Computed values

rhombohedral CuInPI (R3m, #160) was studied in MACE-MPA-0 (machine-learned potential), where its volume equals 27.6 Å³/atom.
monoclinic ordered Mg₀.₂Zn₀.₆Cd₀.₂O (Cm, #8) was studied in SevenNet-0 (machine-learned potential), where its volume equals 13.2 Å³/atom.
In the lab, ScAlO3 (Pnma) shows a volume of 9.30 Å³/atom (293 K, diffraction). Within PBE+rVV10L, rhombohedral scandium orthoaluminate (R3c, #161) is found to have a volume of 10.0 Å³/atom.
monoclinic scandium indium gallium nitride Sc₃InGa₂N₆ (P2/m, #10) was studied in PET-MAD-S 1.6 (machine-learned potential), where its volume equals 10.9 Å³/atom.